Computed values

r2SCAN gives Sn4NiIr in P4/mmm, no. 123 a ρ_ph(300 K) in the ab plane of 11.29 micro-ohm cm, a ρ_c (phonon-limited, 300 K) of 14.54 micro-ohm cm, an electron-phonon mass enhancement parameter λ of 0.260 and a mean free path of electrons at 300 K of 15.41 nm.
PBEsol gives NbSrO3 in R-3c, no. 167 a ρ_ph(300 K) in the ab plane of 10.46 micro-ohm cm, a ρ_c (phonon-limited, 300 K) of 10.23 micro-ohm cm, an electron-phonon mass enhancement parameter λ of 0.232 and a mean free path of electrons at 300 K of 14.53 nm. Experiment gives NbSrO3 (Pm-3m) a resistivity of 28.2 μΩ cm (film, 300 K, four-probe) and a resistivity of 38 μΩ cm (film, 295 K, van der Pauw).
r2SCAN predicts that ZnPtSr2 in R3m, no. 160 has a ρ_ph(300 K) in the ab plane of 13.93 micro-ohm cm, a ρ_c (phonon-limited, 300 K) of 18.06 micro-ohm cm, an electron-phonon mass enhancement parameter λ of 0.199 and a mean free path of electrons at 300 K of 14.77 nm.
r2SCAN predicts that Sn2Al3CoY3 in P-62m, no. 189 has a ρ_ph(300 K) in the ab plane of 31.61 micro-ohm cm, a ρ_c (phonon-limited, 300 K) of 33.23 micro-ohm cm, an electron-phonon mass enhancement parameter λ of 0.233 and a mean free path of electrons at 300 K of 9.642 nm.
r2SCAN predicts that GaAuCaSr in R3m, no. 160 has a ρ_ph(300 K) in the ab plane of 27.14 micro-ohm cm, a ρ_c (phonon-limited, 300 K) of 42.25 micro-ohm cm, an electron-phonon mass enhancement parameter λ of 0.389 and a mean free path of electrons at 300 K of 6.710 nm.
r2SCAN gives In2Ni3PdZr2 in P-4m2, no. 115 a ρ_ph(300 K) in the ab plane of 67.28 micro-ohm cm, a ρ_c (phonon-limited, 300 K) of 70.46 micro-ohm cm, an electron-phonon mass enhancement parameter λ of 0.928 and a mean free path of electrons at 300 K of 1.917 nm.
r2SCAN gives NbW2Sb in P42/mmc, no. 131 a ρ_ph(300 K) in the ab plane of 20.49 micro-ohm cm, a ρ_c (phonon-limited, 300 K) of 21.66 micro-ohm cm, an electron-phonon mass enhancement parameter λ of 0.544 and a mean free path of electrons at 300 K of 5.278 nm.
r2SCAN predicts that IrPd in P-6m2 has a ρ_ph(300 K) in the ab plane of 27.37 micro-ohm cm, a ρ_c (phonon-limited, 300 K) of 21.75 micro-ohm cm, an electron-phonon mass enhancement parameter λ of 0.824 and a mean free path of electrons at 300 K of 2.459 nm.
PBEsol gives Pt2Au in I4/mmm (on the lattice of Pt2Pd) a ρ_ph(300 K) in the ab plane of 7.167 micro-ohm cm, a ρ_c (phonon-limited, 300 K) of 7.801 micro-ohm cm, an electron-phonon mass enhancement parameter λ of 0.290 and a mean free path of electrons at 300 K of 10.37 nm.
PBEsol gives Co2LaB2 in I4/mmm, no. 139 (at p = 12 GPa) a ρ_ph(300 K) in the ab plane of 21.28 micro-ohm cm, a ρ_c (phonon-limited, 300 K) of 10.64 micro-ohm cm, an electron-phonon mass enhancement parameter λ of 0.308 and a mean free path of electrons at 300 K of 8.623 nm. When Co2LaB2 (I4/mmm) at ambient pressure is measured, the resistivity is 70 μΩ cm (polycrystal, 300 K, DC four-probe).
r2SCAN gives Si2CGe in P63mc, no. 186 ((0001) in-plane biaxial strain of -1.5%) a ρ_ph(300 K) in the ab plane of 34.31 micro-ohm cm, a ρ_c (phonon-limited, 300 K) of 71.91 micro-ohm cm, an electron-phonon mass enhancement parameter λ of 0.377 and a mean free path of electrons at 300 K of 7.349 nm.
PBEsol gives NiCuHf in I4mm, no. 107 (in the HfPdNi lattice) a ρ_ph(300 K) in the ab plane of 17.58 micro-ohm cm, a ρ_c (phonon-limited, 300 K) of 20.56 micro-ohm cm, an electron-phonon mass enhancement parameter λ of 0.286 and a mean free path of electrons at 300 K of 8.681 nm.